First-principles data

PBE predicts that Hf3 O8 Zr1 in C2/m, no. 12 has a ρ_calc of 7.260 g/cc, an average nearest-neighbor distance of 2.075 Å, an a-axis lattice constant of 8.049 Å, a b-axis lattice constant of 8.049 Å, a lattice constant c of 11.39 Å and a conventional unit-cell parameter β of 110.7 degrees.

Measurements on LiHF2 (R-3m) find a density of 2.22 g/cm³ and a = 3.003, c = 13.186 Å (CsCl2I type). PBEsol gives lithium hydrogen difluoride in R-3m, no. 166 a ρ_calc of 2.270 g/cc, an average nearest-neighbor distance of 1.361 Å, an a-axis lattice constant of 2.975 Å, a lattice constant c of 13.15 Å and an average nearest-neighbor distance at the 6-coordinate Li site of 2.013 Å.

PBE gives Mo1 S1 Te1 in F-43m, no. 216 a ρ_calc of 6.177 g/cc, an average nearest-neighbor distance of 2.532 Å, an a-axis lattice constant of 10.32 Å and an average nearest-neighbor distance at the 3-coordinate Mo site of 2.366 Å.

PBE+D3(BJ) gives NbSTe in R3m a ρ_calc of 6.446 g/cc, an average nearest-neighbor distance of 2.572 Å, an a-axis lattice constant of 3.463 Å, a lattice constant c of 18.79 Å and an average nearest-neighbor distance at the 6-coordinate Nb site of 2.630 Å.

LDA predicts that Be2 Ge2 Li1 in P4/nmm, no. 129 has a ρ_calc of 4.102 g/cc, an average nearest-neighbor distance of 2.361 Å, an a-axis lattice constant of 3.701 Å, a lattice constant c of 10.06 Å and an average nearest-neighbor distance at the 16-coordinate Li site of 2.985 Å.

Measurements on Fe5 Gd1 (P6/mmm) find a = 4.92, c = 4.11 Å (diffraction). PBEsol predicts that Fe5 Gd1 in P6/mmm, no. 191 has a ρ_calc of 8.923 g/cc, an average nearest-neighbor distance of 2.477 Å, an a-axis lattice constant of 4.914 Å, a lattice constant c of 3.884 Å and a mean distance between the Fe site and its first-shell neighbors of 2.422 Å.

When FePt (P4/mmm) is measured, the density is 15.5 g/cm³ (equiatomic permanent-magnet alloy). PBE predicts that iron platinum in P-6m2, no. 187 has a ρ_calc of 14.76 g/cc, an average nearest-neighbor distance of 2.696 Å, an a-axis lattice constant of 2.730 Å, a lattice constant c of 4.375 Å and an average nearest-neighbor distance at the 12-coordinate Pt site of 2.713 Å.

r2SCAN gives Mo1 N2 Ti1 in P-3m1, no. 164 a ρ_calc of 7.253 g/cc, an average nearest-neighbor distance of 2.138 Å, an a-axis lattice constant of 2.863 Å, a lattice constant c of 5.542 Å and an average nearest-neighbor distance at the 6-coordinate Ti site of 2.118 Å.

rev-vdW-DF2 gives Bi1 Ge2 Sb1 Se5 in P3m1, no. 156 a ρ_calc of 6.277 g/cc, an average nearest-neighbor distance of 2.831 Å, an a-axis lattice constant of 4.057 Å, a lattice constant c of 16.16 Å and a mean distance between the Se site and its first-shell neighbors of 2.890 Å.

r2SCAN predicts that CaZn3O4 in Amm2 has a ρ_calc of 4.742 g/cc, an average nearest-neighbor distance of 1.997 Å, an a-axis lattice constant of 3.367 Å, a b-axis lattice constant of 6.837 Å and a lattice constant c of 9.134 Å.

PBE predicts that Ga1 In1 O2 in Cmmm, no. 65 has a ρ_calc of 4.692 g/cc, an average nearest-neighbor distance of 2.018 Å, an a-axis lattice constant of 9.723 Å, a b-axis lattice constant of 9.947 Å, a lattice constant c of 3.170 Å and an average nearest-neighbor distance at the 4-coordinate In site of 2.753 Å.

When unstrained CsAu (CsCl type, Pm-3m) is measured, the density is 7.065 g/cm³. PBE predicts that CsCl-type cesium auride in Pm-3m, no. 221 ([110] axis strained uniaxially by -2%) has a ρ_calc of 6.619 g/cc, an average nearest-neighbor distance of 3.743 Å, a distance from cesium to the closest atom in its first coordination shell of 3.743 Å, a longest center-to-vertex distance in the Cs coordination polyhedron of 3.806 Å and a mean lateral strain ε_lat of 0.538 %.

PBEsol predicts that Ga1 In2 N3 in P3m1, no. 156 has a ρ_calc of 6.691 g/cc, an average nearest-neighbor distance of 2.046 Å, an a-axis lattice constant of 3.411 Å, a lattice constant c of 8.411 Å and an average nearest-neighbor distance at the 4-coordinate N site of 2.095 Å.

Measurements on unstrained ZrV2 (Fd-3m) find a density of 6.4 g/cm³. PBEsol gives C15 ZrV2 in Fd-3m (+0.5% biaxial strain in the (110) plane) a ρ_calc of 6.711 g/cc, an average nearest-neighbor distance of 2.701 Å, a distance from vanadium to the closest atom in its first coordination shell of 2.543 Å, a longest center-to-vertex distance in the V coordination polyhedron of 2.577 Å and an out-of-plane strain ε⊥ for the (110) orientation of -0.852 %.

PBE gives Ag3 Ni1 in Pm-3m, no. 221 a ρ_calc of 9.905 g/cc, an average nearest-neighbor distance of 2.830 Å, an a-axis lattice constant of 4.002 Å and an average nearest-neighbor distance at the 12-coordinate Ni site of 2.830 Å.

r2SCAN predicts that AlGa3N3As in Cm has a ρ_calc of 5.412 g/cc, an average nearest-neighbor distance of 2.008 Å, an a-axis lattice constant of 11.25 Å, a b-axis lattice constant of 3.361 Å, a lattice constant c of 5.823 Å and a conventional unit-cell parameter β of 100.3 degrees.

When Zr (Im-3m) is measured, the density is 6.4 g/cm³ (β (bcc), high-temperature phase) and a = 3.609 Å (BCC, above 862 C). PBEsol predicts that beta-Zr in Im-3m has a ρ_calc of 6.949 g/cc, an average nearest-neighbor distance of 3.048 Å, an a-axis lattice constant of 3.520 Å and an average nearest-neighbor distance at the 8-coordinate Zr site of 3.048 Å.

PBEsol gives Sn2STe in Pmmn a ρ_calc of 6.025 g/cc, an average nearest-neighbor distance of 2.910 Å, an a-axis lattice constant of 4.242 Å, a b-axis lattice constant of 6.079 Å, a lattice constant c of 8.487 Å and an average nearest-neighbor distance at the 6-coordinate Sn site of 3.017 Å.

PBEsol gives BaAl2PbO6 in I-42m a ρ_calc of 7.330 g/cc, an average nearest-neighbor distance of 2.042 Å, an a-axis lattice constant of 5.405 Å, a lattice constant c of 7.668 Å and an average nearest-neighbor distance at the 4-coordinate Pb site of 2.235 Å.

In the lab, PbS (galena, Fm-3m) shows a density of 7.6 g/cm³. rev-vdW-DF2 gives lead sulphide in P63mc, no. 186 a ρ_calc of 7.349 g/cc, an average nearest-neighbor distance of 2.901 Å, an a-axis lattice constant of 4.103 Å, a lattice constant c of 7.415 Å and a shortest Pb–X distance (X any atom) of 2.901 Å.

PBEsol gives Fe1 Ni6 V1 in Fm-3m, no. 225 a ρ_calc of 8.879 g/cc, an average nearest-neighbor distance of 2.476 Å, an a-axis lattice constant of 7.002 Å and an average nearest-neighbor distance at the 12-coordinate V site of 2.476 Å.

rev-vdW-DF2 predicts that ZrSi3C2Ge2 in P3m1 has a ρ_calc of 4.588 g/cc, an average nearest-neighbor distance of 2.087 Å, an a-axis lattice constant of 3.170 Å, a lattice constant c of 14.34 Å and a mean distance between the Zr site and its first-shell neighbors of 2.398 Å.

PBEsol predicts that As1 In2 Sb1 in P-4m2, no. 115 has a ρ_calc of 5.639 g/cc, an average nearest-neighbor distance of 2.703 Å, an a-axis lattice constant of 4.462 Å, a lattice constant c of 6.305 Å and an average nearest-neighbor distance at the 4-coordinate In site of 2.733 Å.

PBE gives Ir2 Rh1 in P-3m1, no. 164 a ρ_calc of 18.83 g/cc, an average nearest-neighbor distance of 2.721 Å, an a-axis lattice constant of 2.725 Å, a lattice constant c of 6.681 Å and an average nearest-neighbor distance at the 12-coordinate Ir site of 2.725 Å.

PBE gives Al3 N4 Sc1 in Pm, no. 6 a ρ_calc of 3.268 g/cc, an average nearest-neighbor distance of 1.917 Å, an a-axis lattice constant of 5.083 Å, a b-axis lattice constant of 3.222 Å, a lattice constant c of 5.643 Å and a conventional unit-cell parameter β of 90.31 degrees.

In the lab, HfO2 (phase not stated) shows a density of 10.108 g/cm³ (X-ray diffraction). LDA gives ferroelectric orthorhombic hafnium dioxide a ρ_calc of 10.94 g/cc, an average nearest-neighbor distance of 2.042 Å, an a-axis lattice constant of 5.166 Å, a b-axis lattice constant of 4.965 Å, a lattice constant c of 4.983 Å and a shortest Hf–X distance (X any atom) of 2.014 Å.

PBE gives Ba3 O9 Sn1 Ti2 in Cm, no. 8 a ρ_calc of 6.285 g/cc, an average nearest-neighbor distance of 2.147 Å, an a-axis lattice constant of 10.01 Å, a b-axis lattice constant of 5.758 Å, a lattice constant c of 7.064 Å and a conventional unit-cell parameter β of 90.19 degrees.

PBEsol predicts that Cu2ZnTiS4 in I-4 has a ρ_calc of 4.169 g/cc, an average nearest-neighbor distance of 2.275 Å, an a-axis lattice constant of 5.274 Å, a lattice constant c of 10.56 Å and a shortest Cu–X distance (X any atom) of 2.265 Å.

PBEsol gives InPb2ReO6 in Fm-3m a ρ_calc of 10.01 g/cc, an average nearest-neighbor distance of 2.152 Å, an a-axis lattice constant of 8.136 Å and an average nearest-neighbor distance at the 6-coordinate In site of 2.119 Å.

PBEsol predicts that Cd1 Cu2 O4 Sn1 in P-31m, no. 162 has a ρ_calc of 6.358 g/cc, an average nearest-neighbor distance of 1.904 Å, an a-axis lattice constant of 5.758 Å and a lattice constant c of 11.52 Å.

PBE predicts that Nb1 P2 Ta1 in Pmm2, no. 25 has a ρ_calc of 8.729 g/cc, an average nearest-neighbor distance of 2.542 Å, an a-axis lattice constant of 3.325 Å, a b-axis lattice constant of 3.336 Å, a lattice constant c of 5.759 Å and an average nearest-neighbor distance at the 6-coordinate P site of 2.543 Å.

As measured, SrNb2O6 (monoclinic, P21/c) has a density of 5.11 g/cm³ (298 K). PBEsol gives SrNb2O6 in P4/mmm a ρ_calc of 5.009 g/cc, an average nearest-neighbor distance of 2.043 Å, an a-axis lattice constant of 3.925 Å, a lattice constant c of 7.952 Å and an average nearest-neighbor distance at the 12-coordinate Sr site of 2.723 Å.